Computed values

[r2SCAN meta-GGA] Al6HoCa [P-6m2, #187]: volume per atom = 19.9 Å³/atom
[r2SCAN meta-GGA] TmCuIn [P-62m]: volume per atom = 20.2 Å³/atom
[r2SCAN meta-GGA] Bi2MoO6 [Aea2]: volume per atom = 14.1 Å³/atom [lab value: Bi2MoO6 (Pca21): volume 13.64 Å³/atom (diffraction)]
[r2SCAN+rVV10] rock-salt ZrC [Fm-3m]: volume per atom = 13.0 Å³/atom [lab value: volume 12.98 Å³/atom (298 K, diffraction)]
[r2SCAN meta-GGA] Ca(OH)2 [Pnma]: volume per atom = 9.9 Å³/atom [lab value: Ca(OH)2 (P-3m1): volume 10.96 Å³/atom (diffraction)]
[r2SCAN meta-GGA] B2 RbH: volume per atom = 22.8 Å³/atom [lab value: RbH (Fm-3m): volume 27.50 Å³/atom (diffraction)]
[r2SCAN+U] Mn2Ba2O5 [Pbam, #55]: volume per atom = 14.1 Å³/atom
[r2SCAN+rVV10] ZrThSb [I4/mmm, #139]: volume per atom = 26.9 Å³/atom
[r2SCAN meta-GGA] Be6Ni12Ba [R-3m, #166]: volume per atom = 11.2 Å³/atom
[r2SCAN meta-GGA] SrSnWO5 [Pnma]: volume per atom = 14.1 Å³/atom
[DFT (PBE)] Mo4BaP3 [P4/mmm, #123]: volume per atom = 19.1 Å³/atom
[r2SCAN+rVV10] GaGeTe [R-3m]: volume per atom = 27.7 Å³/atom